DFT results

[DFT-PBEsol] Cr3B4 (Immm): formation enthalpy = -0.51 eV/atom [experiment: formation enthalpy = -281.2 kJ/mol (orthorhombic, 298 K)]
[r2SCANh] baddeleyite-type niobium(V) oxynitride (P2_1/c, No. 14): formation enthalpy = -2.00 eV/atom
[DFT-r2SCAN] InZn3AgS5 (P1, No. 1): formation enthalpy = -0.81 eV/atom
[DFT-r2SCAN] SrY2O4 (Cmcm): formation enthalpy = -3.59 eV/atom
[DFT-r2SCAN] germanium(IV) selenide (I-42d, No. 122): formation enthalpy = -0.31 eV/atom [experiment: GeSe2 (P21/c): formation enthalpy = -102 kJ/mol (by combustion calorimetry in fluorine)]
[r2SCAN+rVV10] MgCu2SiSe3S (Cm, No. 8): formation enthalpy = -0.68 eV/atom
[DFT-r2SCAN] Hf2ZnN (P63/mmc): formation enthalpy = -1.06 eV/atom
[DFT-r2SCAN] Mn3Cu2O8 (C2/m, No. 12): formation enthalpy = -1.61 eV/atom
[DFT-r2SCAN] BeZnTe2 (P-4m2, No. 115): formation enthalpy = -0.50 eV/atom
[DFT-r2SCAN] GaNiSm (P-62m, No. 189): formation enthalpy = -0.60 eV/atom
[DFT-r2SCAN] In4YLi3 (R-3m, No. 166): formation enthalpy = -0.41 eV/atom
[DFT-r2SCAN] perovskite TiGdO3: formation enthalpy = -3.49 eV/atom